{"compound": "Ta2SrBaO6", "space_group": "Fm-3m", "method": "PW91", "remark": "doubtful: it includes the strain energy of another functional's geometry", "ΔHf [eV per atom]": -2.90}
{"compound": "MoNbN2", "space_group": "P3m1", "system": "sheared by +0.75% between the [1-100] and [0001] axes", "method": "revTPSS", "near-Fermi-level density of states (DOS, window half-width ≈ 0.2 eV) [states/eV per atom]": 0.322}
{"compound": "alpha-Cs3Sb2Cl9", "space_group": "P-3m1", "lab value": "Cs3Sb2Cl9 (P321): volume = 33.68 Å³/atom (diffraction)", "method": "PET-OMat-S (machine-learned potential)", "volume per atom [Å³ per atom]": 36.0}
{"compound": "AgCu4NiSn2", "space_group": "Amm2", "system": "+0.5% biaxial strain in the (100) plane", "method": "MACE-MPA-0 (machine-learned potential)", "E_strained − E_unstrained [meV per atom]": 0.284, "average in-plane normal stress (+ tensile, − compressive) [GPa]": 0.594}
{"compound": "VB", "space_group": "Cmcm", "system": "in the unit cell of MoB", "lab value": "unstrained VB (Cmcm): band gap = 0 eV (metallic, no gap)", "method": "r2SCAN+rVV10", "theoretical bandgap energy [eV]": 0.00}
{"compound": "Ga2Cs2SO3", "space_group": "R-3m", "method": "DFT-PBE", "ΔHf [eV per atom]": -1.49}
{"compound": "ScNO4", "space_group": "I4_1/amd", "method": "MACE-MPA-0 (machine-learned potential)", "volume per atom [Å³ per atom]": 10.0}
{"compound": "3C-SiC", "space_group": "F-43m", "system": "+1.2% uniaxial strain along [001]", "lab value": "unstrained SiC (F-43m): volume = 10.35 Å³/atom (diffraction)", "method": "Tersoff (force field)", "volume per atom [Å³ per atom]": 9.9}
{"compound": "InBiS3", "space_group": "P2_1/m", "method": "DFT-PBEsol", "volume per atom [Å³ per atom]": 24.8}
{"compound": "Li2SiO3", "space_group": "Cmc2_1", "system": "under biaxial strain of -2.4% in the (100) plane, other dimensions fixed", "lab value": "unstrained Li2SiO3 (Cmc21): refractive index = 1.604 (greatest principal value)", "method": "DFT (LDA)", "lowest zone-center optical phonon frequency (negative if imaginary) [cm-1]": 214.7, "mean high-frequency relative permittivity": 2.775, "static refractive index n(0) averaged over directions": 1.666}
{"compound": "NiAs-type BiPt", "method": "DFT-PBEsol", "lowest zone-center optical phonon frequency (negative if imaginary) [cm-1]": 69.75}
{"compound": "HfTi3O8", "space_group": "C222", "system": "+2.25% uniaxial strain along [100], other dimensions held", "method": "DFT-PBEsol", "electron effective mass [m0]": 0.67}
{"compound": "ordered WS0.5Se1.5", "space_group": "P-6m2", "method": "r2SCAN+D3(BJ)", "volume per atom [Å³ per atom]": 19.9}
{"compound": "WTiNa2O6", "space_group": "R3", "method": "revPBE", "theoretical bandgap energy [eV]": 2.30}
{"compound": "SnGeSi", "space_group": "Pm", "method": "LAK", "theoretical bandgap energy [eV]": 0.28}
{"compound": "cubic In2ZnS4", "space_group": "Fd-3m", "lab value": "density = 4.74 g/cm³ (spinel, prepared at 40 kbar and 670 K, quenched), a = 10.622 Å", "method": "DFT-PBEsol", "mass per unit volume [g cm⁻³]": 4.751, "average nearest-neighbour interatomic distance [Å]": 2.431, "a-axis lattice constant [Å]": 10.58, "average nearest-neighbor distance at the 4-coordinate Zn site [Å]": 2.362}
{"compound": "LiNbO3-type ZnGeO3", "space_group": "R3c", "system": "+2% biaxial strain in the (10-10) plane, other dimensions held", "method": "DFT (LDA)", "orientationally averaged effective hole mass (harmonic average) [m0]": 2.446, "E_strained − E_unstrained [meV per atom]": 10.86, "average in-plane normal stress (+ tensile, − compressive) [GPa]": 8.922}
{"compound": "Ti2SnSrO6", "space_group": "P4/mmm", "system": "4 GPa", "method": "DFT-PBEsol", "volume per atom [Å³ per atom]": 11.6}
{"compound": "MnScSr2O5F", "space_group": "Pmmm", "system": "in the unit cell of Sr2GaMnO5F", "method": "DFT-PBE", "largest local magnetic moment (spin contribution) [Bohr magnetons]": 2.296}
{"compound": "ordered Cd0.5Zn0.5O", "space_group": "P3m1", "method": "PBE+U", "remark": "without LO-TO splitting", "highest optical phonon frequency at Γ [cm-1]": 525}
{"compound": "MgCdNF", "space_group": "P3m1", "system": "-1.5% biaxial strain in the (0001) plane", "method": "PET-OMat-S (machine-learned potential)", "E_strained − E_unstrained [meV per atom]": 2.989, "average in-plane normal stress (+ tensile, − compressive) [GPa]": -2.058}
{"compound": "GaInNSb", "space_group": "R3m", "system": "under biaxial strain of +1% in the (0001) plane", "method": "MACE-MPA-0 (machine-learned potential)", "E_strained − E_unstrained [meV per atom]": 1.243, "average in-plane normal stress (+ tensile, − compressive) [GPa]": 0.902}
{"compound": "LuAgOSe", "space_group": "I41md", "method": "DFT-PBEsol", "mass per unit volume [g cm⁻³]": 8.778, "average nearest-neighbour interatomic distance [Å]": 2.289, "a-axis lattice constant [Å]": 5.220, "lattice parameter c [Å]": 10.49, "average Lu-site bond length (first coordination sphere) [Å]": 2.029}
{"compound": "AgPd3", "space_group": "I4/mmm", "method": "AM05", "near-Fermi-level density of states (DOS, window half-width ≈ 0.2 eV) [states/eV per atom]": 1.292, "average Fermi velocity [10⁵ m/s]": 2.487}